Calculated properties

formula; space group; system; method; remark; result; lab value
33R-SiC; R3m; -3% uniaxial strain along [1-100]; DFT-LDA; -; "hole effective mass mh* harmonically averaged over directions 0.662 m₀; σ_uniaxial (tensile > 0) -14.68 GPa"; unstrained SiC (6H, P63mc): hole mass = 1 m_e (single overall value)
ordered NbNiGe0.5Si1.5; #6; -; SevenNet-l3i5 (machine-learned potential); doubtful: it relaxed to a cell whose proportions differ from the given one's by over 8%; lowest optical-branch frequency at the BZ center (negative for an imaginary mode) 112.6 cm^-1; -
Mn2AlO4; #74; -; DFT (PBE); -; net magnetic moment μ 0.00 μ_B/atom; -
RuNbN2; #123; on the lattice of TaNbN2; revTPSS; -; "mean density of states in a window of roughly ±0.2 eV centred on EF 0.528 states/eV per atom; ⟨vF⟩ 4.058 10⁵ m/s"; -
Ge2Si3C3Sn2; #156; +1.5% biaxial strain in the (0001) plane, other dimensions held; rev-vdW-DF2; -; "mean NN distance 2.094 Å; distance from germanium to the closest atom in its first coordination shell 2.326 Å; maximum distance from Ge to its first-shell neighbors 2.738 Å"; -
ordered Sn0.25Si0.75; #160; +3% uniaxial strain along [0001]; DFT (PBEsol); -; computed band gap 0.00 eV; -
Ba2Zr2Ti3O12; R-3; +3% uniaxial strain along [11-20]; SevenNet-l3i5+D3(BJ) (machine-learned potential); -; "strain energy 6.247 meV atom⁻¹; σ_uniaxial (tensile > 0) 5.154 GPa"; -
PtCoOSe; #160; +0.75% uniaxial strain along [1-100]; PW91; -; "⟨vF⟩ 2.871 10⁵ m/s; strain energy 0.287 meV atom⁻¹; σ_uniaxial (tensile > 0) 0.867 GPa"; -
CsTlF3; Pm-3m; -; DFT (PBEsol); -; mean density of states in a window of roughly ±0.2 eV centred on EF 0.191 states/eV per atom; -
ordered Ba0.5Ca0.5CrO3; #123; -; DFT (PBE); not the ground state; "mean density of states in a window of roughly ±0.2 eV centred on EF 0.673 states/eV per atom; near-EF spin polarization 96.92 %; largest on-site spin moment 1.832 μB"; -
GeC5; #156; -1.2% biaxial strain in the (0001) plane; r2SCAN meta-GGA; -; me* 0.43 m₀; -
GePb3C3Sn; #25; -2.25% uniaxial strain along [100]; r2SCAN meta-GGA; -; "lattice parameter a 3.703 Å; length of lattice vector b 7.959 Å; length of lattice vector c 5.568 Å; ρ 8.591 g/cm3; mean NN distance 2.324 Å; distance from tin to the closest atom in its first coordination shell 2.221 Å"; -
NiW; #123; +2.4% shear strain between [100] and [001]; DFT (PBEsol); -; "mean density of states in a window of roughly ±0.2 eV centred on EF 0.918 states/eV per atom; strain energy 3.961 meV atom⁻¹; shear stress σs 4.067 GPa"; -
Mn2MgF6; P-3m1; -; SevenNet-0 (machine-learned potential); not the ground state; compression modulus 96 GPa; -
Ti4V3N7; C2/m; -1% uniaxial strain along [100]; r2SCAN meta-GGA; -; "lattice parameter a 9.655 Å; length of lattice vector b 2.957 Å; length of lattice vector c 8.997 Å; ρ 5.743 g/cm3; mean NN distance 2.054 Å; distance from nitrogen to the closest atom in its first coordination shell 2.018 Å"; -
NaMg14Nb; #187; -; DFT (PBEsol); -; cell volume per atom 22.1 Å³ per atom; -
PbSiGe2; Pmm2; +0.8% uniaxial strain along [100]; PET-MAD-S 1.6 (machine-learned potential); -; cell volume per atom 26.6 Å³ per atom; -
Cu3In2AlO6; #12; +4.5% uniaxial strain along [001]; PBEsol+D3; -; "strain energy 4.750 meV atom⁻¹; σ_uniaxial (tensile > 0) 2.938 GPa"; -
GeBiSbS4; I-4m2; -; DFT (PBE); without LO-TO splitting; highest phonon wavenumber at q = 0 (without LO–TO splitting) 207 cm^-1; -
L10 NiCu; #123; -; DFT-LDA; doubtful; mean density of states in a window of roughly ±0.2 eV centred on EF 1.087 states/eV per atom; -
α-quartz silica; #154; +0.8% biaxial strain in the (0001) plane; Vashishta (force field); -; cell volume per atom 12.7 Å³ per atom; unstrained SiO2 (P3121): volume = 12.56 Å³/atom (diffraction)
Ca2IrO4; #64; -; DFT-LDA; -; mean density of states in a window of roughly ±0.4 eV centred on EF 0.465 states/eV per atom; -
CaIn2Te4; I-4; -; DFT (PBEsol); -; Debye characteristic temperature from elastic data 111.0 K; -
ordered NiP0.5As0.5; #12; -; DFT (PBE); -; computed band gap 0.00 eV; -
Ca2PdHgO4; P4/mmm; -; SevenNet-0 (machine-learned potential); -; lowest optical-branch frequency at the BZ center (negative for an imaginary mode) -145.3 cm^-1; -
Mo6PtAl; #115; -; SevenNet-0 (machine-learned potential); -; cell volume per atom 15.6 Å³ per atom; -
Pb4Sn3Se7; #166; +1% biaxial strain in the (0001) plane; DFT-LDA; -; "lattice parameter a 4.271 Å; length of lattice vector c 71.75 Å; ρ 7.638 g/cm3; mean NN distance 2.986 Å; distance from selenium to the closest atom in its first coordination shell 2.963 Å; maximum distance from Se to its first-shell neighbors 3.028 Å"; -
WMoO4; Cmmm; -1.5% uniaxial strain along [010]; r2SCAN meta-GGA; -; "D(EF) 0.295 states/eV per atom; strain energy 5.242 meV atom⁻¹; σ_uniaxial (tensile > 0) -10.07 GPa"; -
ordered In0.5Ga0.5Se0.75Te0.25; #156; -; DFT-LDA; -; ΔHf -0.45 eV per atom; -
MgCd3SSe3; R3m; +3.6% shear strain between [1-100] and [11-20]; optB88-vdW; -; computed minimum vertical band gap 0.786 eV; -
Ru; Fm-3m; -; DFT (PBE); -; "mean density of states in a window of roughly ±0.2 eV centred on EF 1.112 states/eV per atom; ⟨vF⟩ 6.656 10⁵ m/s; G_VRH 187.2 GPa; isotropic Young's modulus in the Voigt–Reuss–Hill (VRH) scheme 467.3 GPa; elastic constant C11 474.3 GPa; elastic constant C12 226.2 GPa"; "Ru (P63/mmc): shear modulus = 172 GPa; Ru (hcp, P63/mmc): Young's modulus = 422 GPa"
TaNbO4; Pmmm; -0.5% uniaxial strain along [010]; rVV10; -; mean density of states in a window of roughly ±0.4 eV centred on EF 0.428 states/eV per atom; -